{"formula": "ZrO2", "sg": "Pca21", "case": "at 7.5 GPa", "observed": "ZrO2 (Pca21): a = 5.26, b = 5.068, c = 5.077 Å (diffraction, on the paper's own axes); ZrO2 (phase not stated) at ambient pressure: density = 5.8 g/cm³ (ceramic, 298 K)", "xc": "r²SCAN", "a [Å]": 5.232, "lattice parameter b [Å]": 5.024, "unit-cell edge length c [Å]": 5.035, "density [g/cm3]": 6.184, "average nearest-neighbor distance ⟨d_NN⟩ [Å]": 2.056}
{"formula": "orthorhombic zinc germanium nitride", "sg": "Pna21, no. 33", "case": "biaxially strained by +2.4% in the (001) plane", "observed": "ZnGeN2 (Pna21): a = 5.467, b = 6.446, c = 5.191 Å (powder XRD, on the paper's own axes)", "xc": "GGA-PBE", "a [Å]": 5.643, "lattice parameter b [Å]": 6.651, "unit-cell edge length c [Å]": 5.192, "density [g/cm3]": 5.659, "average nearest-neighbor distance ⟨d_NN⟩ [Å]": 1.941, "d_min(Zn–first shell) [Å]": 2.073}
{"formula": "InGa2AlSe6", "sg": "R3", "case": "+0.8% biaxial strain in the (0001) plane", "xc": "GGA-PBEsol", "a [Å]": 6.613, "unit-cell edge length c [Å]": 17.60, "density [g/cm3]": 5.642, "average nearest-neighbor distance ⟨d_NN⟩ [Å]": 2.551, "d_min(Se–first shell) [Å]": 2.530, "distance from selenium to the furthest atom in its first coordination sphere [Å]": 2.850}
{"formula": "Ba2GdRu4Ge16", "sg": "I4/mmm", "xc": "PBE+U", "a [Å]": 6.547, "unit-cell edge length c [Å]": 22.57}
{"formula": "TiNbGe2", "sg": "Cmmm", "xc": "GGA-PBEsol", "a [Å]": 3.601, "lattice parameter b [Å]": 4.696, "unit-cell edge length c [Å]": 7.589, "density [g/cm3]": 7.402, "average nearest-neighbor distance ⟨d_NN⟩ [Å]": 2.597}
{"formula": "Hf2Zr2CN2", "sg": "R3m", "case": "-0.75% biaxial strain in the (0001) plane", "xc": "GGA-PBEsol", "a [Å]": 3.191, "unit-cell edge length c [Å]": 31.89, "density [g/cm3]": 10.26, "average nearest-neighbor distance ⟨d_NN⟩ [Å]": 2.246, "d_min(N–first shell) [Å]": 2.229, "distance from nitrogen to the furthest atom in its first coordination sphere [Å]": 2.309}
{"formula": "Rb2Sb2Co2O7", "sg": "C2/m", "xc": "PBE+U", "a [Å]": 10.12, "lattice parameter b [Å]": 5.967, "unit-cell edge length c [Å]": 8.643, "β (conventional cell) [degrees]": 93.50}
{"formula": "tetragonal La7Fe2Zn", "sg": "P4/mbm, no. 127", "xc": "GGA-PBE", "a [Å]": 12.20, "unit-cell edge length c [Å]": 3.842}
{"formula": "RuFeS4", "sg": "P2/m", "xc": "GGA-PBEsol", "a [Å]": 4.456, "lattice parameter b [Å]": 3.454, "unit-cell edge length c [Å]": 5.478, "density [g/cm3]": 5.617, "average nearest-neighbor distance ⟨d_NN⟩ [Å]": 2.237, "β (conventional cell) [degrees]": 90.05}
{"formula": "monoclinic SnSi2", "sg": "C2/m, no. 12", "xc": "GGA-PBEsol", "a [Å]": 17.74, "lattice parameter b [Å]": 3.997, "unit-cell edge length c [Å]": 8.307, "density [g/cm3]": 4.049, "average nearest-neighbor distance ⟨d_NN⟩ [Å]": 2.437, "β (conventional cell) [degrees]": 103.1}
{"formula": "rhombohedral FeCoNi2", "sg": "R3m, no. 160", "xc": "GGA-PBEsol", "a [Å]": 3.938, "unit-cell edge length c [Å]": 19.25, "density [g/cm3]": 8.947, "average nearest-neighbor distance ⟨d_NN⟩ [Å]": 2.362}
{"formula": "2H-tungsten diselenide", "case": "[0001] axis strained uniaxially by -3.6%", "observed": "unstrained WSe2 (hexagonal, P63/mmc): a = 3.28, c = 12.98 Å, density = 9.2 g/cm³ (298 K)", "xc": "PBE+D3(BJ)", "a [Å]": 3.290, "unit-cell edge length c [Å]": 12.33, "density [g/cm3]": 9.823, "average nearest-neighbor distance ⟨d_NN⟩ [Å]": 2.532, "d_min(Se–first shell) [Å]": 2.532, "distance from selenium to the furthest atom in its first coordination sphere [Å]": 2.532}